DFT results

At the HSEsol level, P substituting for As in chalcopyrite ZnSnAs2 [I-42d] (1 in 16) shows a computed largest E_g near the Fermi energy of 0.648 eV and a computed HOMO-LUMO gap of 0.648 eV. In the lab, undoped ZnSnAs2 (I-42d) shows a band gap of 0.73 eV.

According to GGA-PBEsol, zinc at the scandium position in thortveitite (Sc2Si2O7) (1 in 6) has a computed largest E_g near the Fermi energy of 4.411 eV and a computed HOMO-LUMO gap of 0.000 eV.

At the DD-r2SCANH level, orthorhombic VInO4 shows a computed largest E_g near the Fermi energy of 6.039 eV and a computed HOMO-LUMO gap of 6.039 eV.

According to HSE06, Sb substituting for Te (site 6 of 6) in Cd5Zn2STe6 [P1] (1 in 12) has a computed largest E_g near the Fermi energy of 1.347 eV and a computed HOMO-LUMO gap of 0.000 eV.

At the LDA+U level, Ge2VF8 [C2/m, No. 12] (remark: doubtful) shows a computed largest E_g near the Fermi energy of 1.550 eV.

At the HSE06 level, In2SrBa2As4 [P-1, No. 2] shows a computed largest E_g near the Fermi energy of 0.776 eV and a computed HOMO-LUMO gap of 0.776 eV.

According to HISS, LiK2Sb [Cmcm, No. 63] has a computed largest E_g near the Fermi energy of 1.590 eV and a computed HOMO-LUMO gap of 1.590 eV.

According to GGA-PBEsol, ordered Sc0.125Ga0.625Al0.25N [Cm, No. 8] has a computed largest E_g near the Fermi energy of 2.387 eV and a computed HOMO-LUMO gap of 2.387 eV.

According to HSE06, S substituting for P (next to 1 B) in GaAlBP3 [P3m1] (1 in 27) has a computed largest E_g near the Fermi energy of 1.577 eV and a computed HOMO-LUMO gap of 0.000 eV.

At the r2SCAN0 level, mercury at the zinc position in lithium niobate-type ZnGeO3 (1 in 14) shows a computed largest E_g near the Fermi energy of 4.679 eV and a computed HOMO-LUMO gap of 4.679 eV.

At the LDA level, a neutral vacancy on the thallium sublattice in ZrCdTlF7 [Cmcm, No. 63] (40-atom cell) shows a computed largest E_g near the Fermi energy of 4.125 eV and a computed HOMO-LUMO gap of 0.128 eV.

At the LDA level, NiAs-type BaO shows a computed largest E_g near the Fermi energy of 2.311 eV and a computed HOMO-LUMO gap of 2.311 eV. As measured, BaO (rocksalt, Fm-3m) has a band gap of 4.0 eV.

At the HSE06 level, a neutral lanthanum-on-thallium antisite defect (site 1 of 2) in Tl2LaRbI6 [R3, No. 146] (30-atom cell) shows a computed largest E_g near the Fermi energy of 2.615 eV, a computed HOMO-LUMO gap of 0.817 eV, a net spin magnetization integrated over the cell of 2 Bohr magnetons and a largest local magnetic moment (spin contribution) of 0.503 Bohr magnetons.

At the LAK level, RbFr5H2Cl4 [Cm, No. 8] (close pair) shows a computed largest E_g near the Fermi energy of 2.827 eV and a computed HOMO-LUMO gap of 2.827 eV.

At the OFR2 level, ordered Mg0.25Cd0.75Te [Cm, No. 8] shows a computed largest E_g near the Fermi energy of 1.259 eV and a computed HOMO-LUMO gap of 1.259 eV.

At the HSE06 level, nitrogen at the oxygen position (site 2 of 2) in AuLaOS [P2_1, No. 4] (1 in 8) (remark: doubtful: a missing or small moment may come from starting with too little spin, or none) shows a computed largest E_g near the Fermi energy of 3.030 eV and a computed HOMO-LUMO gap of 0.000 eV.

According to r²SCAN, barium at the lanthanum position in double perovskite La2MgGeO6 (1 in 6) has a computed largest E_g near the Fermi energy of 4.807 eV and a computed HOMO-LUMO gap of 0.000 eV.

According to HSE06, Sn substituting for Te in wurtzite CdTe [P63mc] (1 in 18) has a computed largest E_g near the Fermi energy of 0.499 eV, a computed HOMO-LUMO gap of 0.499 eV, a net spin magnetization integrated over the cell of 2 Bohr magnetons and a largest local magnetic moment (spin contribution) of 0.451 Bohr magnetons. As measured, CdTe (P63mc) has a band gap of 1.47 eV (film, UV-Vis absorption).

At the PBE0 level, a neutral Zn-on-Sn antisite (site 2 of 2) in MgZnSn3O8 [Cm] (26-atom cell) shows a computed largest E_g near the Fermi energy of 2.300 eV, a computed HOMO-LUMO gap of 1.424 eV, a net spin magnetization integrated over the cell of 2 Bohr magnetons and a largest local magnetic moment (spin contribution) of 0.532 Bohr magnetons.

According to PBE0, sulfur at the oxygen position in AuO [P2_1/c, No. 14] (1 in 16) has a computed largest E_g near the Fermi energy of 1.537 eV and a computed HOMO-LUMO gap of 1.537 eV.

According to r2SCAN+D3(BJ)-ATM, AuBa2O2Cl [R-3m, No. 166] has a computed largest E_g near the Fermi energy of 2.618 eV and a computed HOMO-LUMO gap of 2.618 eV.

According to HSE06, a neutral vacancy on the gallium sublattice (site 1 of 3) in Ga6PAs5 [P-4m2, No. 115] (24-atom cell) has a computed largest E_g near the Fermi energy of 1.186 eV and a computed HOMO-LUMO gap of 0.000 eV.

According to HISS, nickel at the copper position (site 2 of 3) in InCu2ScO4 [C2/m, No. 12] (1 in 8) has a computed largest E_g near the Fermi energy of 2.901 eV, a computed HOMO-LUMO gap of 2.901 eV, a net spin magnetization integrated over the cell of 1 Bohr magnetons and a largest local magnetic moment (spin contribution) of 0.982 Bohr magnetons.

At the r²SCAN level, tellurium at the phosphorus position (4-fold site) in Cd4CsP3 [P4/mmm, No. 123] (1 in 12) shows a computed largest E_g near the Fermi energy of 0.434 eV and a computed HOMO-LUMO gap of 0.000 eV.